Computed values

WSe2 (tungsten diselenide) in P-6m2; r²SCAN+rVV10; orientationally averaged effective hole mass (harmonic average): 0.919 m_0; vs expt.: WSe2 (monolayer, P63/mmc): hole mass 0.45 m_e (monolayer, temperature dependence of Shubnikov-de Haas oscillation amplitude)
Cu2ZnSiSSe3 in Cm; PBEsol; atomic volume: 20 Å^3/atom
CrOs3 in Pmmn; HSE06; computed bandgap: 0.0 eV
InB3N4 in Amm2; HSE06; distance from nitrogen to the furthest atom in its first coordination sphere: 1.503 Å
Hf2ZrCo in Cmc21; PBEsol; density of electronic states g(E) within roughly 0.2 eV on either side of the Fermi level: 1.152 states/eV per atom
Bi2WO6 (BWO) in Aea2, (001) in-plane biaxial strain of -3%; r2SCAN (remark: doubtful); electron effective mass: 1.33 m_0
Sc2InSe in P6_3/mmc; PBEsol; formation energy from the elements: -1.0 eV per atom
KGdSeS in P2/m; r2SCAN; orientationally averaged effective hole mass (harmonic average): 0.486 m_0; VRH shear modulus G: 27.03 GPa; E_Hill: 66.62 GPa; largest atomic spin magnetic moment: 7.009 μB; Voigt-Reuss-Hill Poisson ratio ν_VRH: 0.232; aggregate compressional wave velocity VP: 4.136 km/s
α′-Ag3In in Pm-3m; PBEsol; atomic volume: 18 Å^3/atom; vs expt.: volume 17.79 Å³/atom (diffraction)
Ti3TaMg2C2 in P3m1; GAM; density of electronic states g(E) within roughly 0.2 eV on either side of the Fermi level: 0.733 states/eV per atom
ZrNbSe2Te2 in P-3m1; rev-vdW-DF2; density of electronic states g(E) within roughly 0.2 eV on either side of the Fermi level: 0.678 states/eV per atom
C6N6S3 in P2_1/m; HSE06+D3(BJ); computed minimum direct energy gap: 1.748 eV
V2Co3Cu in Amm2; PET-OMat-S (machine-learned potential); formation energy from the elements: 0.0 eV per atom
La2Cd2Ge in Cmcm, -0.75% uniaxial strain along [100]; r2SCAN; computed bandgap: 0.0 eV
Cu4Ag2PdIn3Sn2 in Pm; PET-MAD-S 1.6 (machine-learned potential); atomic volume: 19 Å^3/atom
C6H18Cr2N12 in R-3, pressure: 4 GPa; HSE06; electron effective mass: 2.38 m_0